Simulation summary

HSE gives Ag₃Cl₅ (space group C2/m) (+2% uniaxial deformation along [010]) a calculated energy band gap of 0.00 eV. GGA-PBEsol predicts that IrPt₂Ru₃Sn₃Ti₃ (space group Imm2) (+0.75% uniaxial deformation along [100]) has a calculated energy band gap of 0.00 eV. GW (G0W0 from PBEsol) predicts that gamma-AlTi has a calculated energy band gap of 0.00 eV. As measured, AlTi (phase not stated) has a band gap of 0 eV (metallic, no gap). HSE06+D3 gives tetradymite Bi₂STe₂ a calculated energy band gap of 0.71 eV. Measurements on it find a band gap of 0.22 eV (polycrystal, from the Seebeck coefficient against temperature). B3PW91 gives HfPbRb₂Se₄ (space group P1) a calculated energy band gap of 1.96 eV. PBE0 gives HgK₂SiTe₄ (space group I4̄2m) (-0.75% uniaxial deformation along [001]) a calculated energy band gap of 2.22 eV. M06 predicts that Zn2Ge2PAs3 (space group C2) has a calculated energy band gap of 1.75 eV. GW (G0W0 from r2SCAN) predicts that ordered GaTe₀.₅S₀.₅ (space group R3m) has a calculated energy band gap of 1.63 eV. rev-vdW-DF2 gives Xe (space group P63/mmc) (at 4 GPa) a calculated energy band gap of 6.39 eV. In experiments on Xe (fcc, Fm-3m) at ambient pressure, the band gap is 9.3 eV. r²SCAN gives Cd₃Mg₃S₂Te₄ (space group P3m1) a calculated energy band gap of 0.87 eV. GLLB-SC predicts that BrFO₂ (space group Cc) (P = 1 GPa) has a calculated energy band gap of 4.77 eV. DD-RSH-CAM gives C12H36Cl12O6S6Tc3 (space group P-1) (at 3 GPa) a calculated energy band gap of 4.97 eV. r²SCAN gives Ir₃Rh₅ (space group P4/mmm) a calculated energy band gap of 0.00 eV. GGA-PBEsol gives Ge₆NbV₂ (space group C222) (-2.25% biaxial strain parallel to (010)) a calculated energy band gap of 0.00 eV. HSE12s gives FeCu12In3 (space group P4/mmm) a calculated energy band gap of 0.00 eV. LDA predicts that AlAsO₄ (space group C222₁) ((001) plane strained biaxially by -3%, remaining dimensions unchanged) has a calculated energy band gap of 4.07 eV.